Computed values

| Compound | Space group | System | expt. | Functional | Remark | Result |
|---|---|---|---|---|---|---|
| Sc₂CuPdAl₂ | C2/m, No. 12 | - | - | SevenNet-0 (machine-learned potential) | - | lowest q = 0 optical phonon frequency ν_opt (minus sign if imaginary) 68.86 cm⁻¹ |
| CaScCu₂Ga₂ | P3̄m1, No. 164 | - | - | HSE06 | - | C33 99.66 GPa; C44 29.13 GPa; Poisson's ratio (Voigt–Reuss–Hill average) 0.223; polycrystalline longitudinal sound velocity 4.926 km s⁻¹; isotropic aggregate VS 2.942 km s⁻¹; Debye temperature from elastic constants 363.4 K |
| Ta₂TiCo₉ | P3̄m1, No. 164 | - | - | MACE-MPA-0 (machine-learned potential) | - | bulk modulus K 222 GPa |
| NiB | Cmcm | - | - | LDA | - | average DOS within approximately ±0.2 eV of the Fermi level 0.276 states/eV per atom; average electron speed at the Fermi level 4.899 10⁵ m/s |
| ZrTaSi | Fmmm | - | - | GGA-PBEsol | - | E_form -0.73 eV atom⁻¹ |
| TiSe3 | P21/m | +1.2% shear strain between [010] and [100] | - | HSE06+D3(BJ) | - | calculated minimum direct band gap 0.715 eV |
| Y₃Ni₂Au | P4/mmm, No. 123 | - | - | PET-OMat-S (machine-learned potential) | without LO-TO splitting | highest Γ-point phonon frequency 171 cm⁻¹ |
| RbCrF₆ | R3̄, No. 148 | -1.2% (0001) biaxial strain | - | HSEsol | without LO-TO splitting | highest Γ-point phonon frequency 699 cm⁻¹ |
| GeSi5 | C2/m | - | - | HSE06 | - | volume 20.5 Å³/atom |
| Zr₂B | R3m, No. 160 | - | - | MS-B86bl | doubtful: it includes the strain energy of another functional's geometry | E_form -0.48 eV atom⁻¹ |
| Pd₇In | Fm3̄m, No. 225 | - | - | r²SCAN | - | ρ_calc 11.58 g/cm^3; ⟨dNN⟩ 2.793 Å; a-axis length 7.901 Å; average distance from the Pd site to its 12 nearest neighbors 2.793 Å |
| PbBrI | R-3m | - | - | revTPSS | - | calculated minimum direct band gap 2.391 eV |
| Na₂InGaH₄ | Amm2, No. 38 | under uniaxial strain of +0.8% in the [001] direction | - | optB88-vdW | - | strain-induced change in total energy 0.056 meV/atom; axial stress under uniaxial loading (tensile positive) 0.291 GPa |
| Cs₂PbCl₃I | I4mm, No. 107 | - | - | r²SCAN | without LO-TO splitting | highest Γ-point phonon frequency 171 cm⁻¹ |
| Ga₂Se₂Te | I4₁md, No. 109 | -3% axial strain along [001] at fixed cross-section | - | HSE06 | - | calculated bandgap energy 2.60 eV |
| HfCuAl | Immm, No. 71 | - | - | GGA-PBEsol | - | volume 16.1 Å³/atom |
| FeSi-type RuSi | - | - | band gap = 0.31 eV (activated resistivity) | HSE06 | - | calculated minimum direct band gap 0.772 eV |
| LaCaNiCu | Amm2 | - | - | LDA | doubtful | average electron speed at the Fermi level 3.519 10⁵ m/s |
| FrYO₂ | P6₃/mmc, No. 194 | - | - | SG4 | - | average electronic part of the relative permittivity 4.473; directionally averaged long-wavelength refractive index 2.115; Δn (ne − no) -0.055 |
| Hf₅Mg | P4/mmm, No. 123 | - | - | GGA-PBEsol | - | bulk modulus K 82 GPa |
| Cs2SrZn2Se4 | C2/m | - | - | GGA-PBEsol | - | E_form -1.20 eV atom⁻¹ |
| α-SnS | Pnma | -1.5% biaxial strain in the (001) plane | unstrained SnS (Pnma): band gap = 1.08 eV (300 K, optical absorption) | HISS | - | calculated bandgap energy 1.45 eV |
| Ta₅Mo₂ | R3̄m, No. 166 | - | - | PET-OMat-S (machine-learned potential) | - | volume 17.4 Å³/atom |
| W₃Ge | Pm3̄n, No. 223 | - | - | AM05 | - | average DOS within approximately ±0.2 eV of the Fermi level 0.471 states/eV per atom |